Calculated properties

compound; symmetry; functional; remark; highest Γ-point phonon frequency [cm⁻¹]; measured
Li2O; Fm-3m; PBEsol; without LO-TO splitting; 537; highest zone-centre phonon 520 cm⁻¹ (antifluorite, powder, Raman spectroscopy)
BaCd2O3; Immm; r2SCAN; without LO-TO splitting; 412; -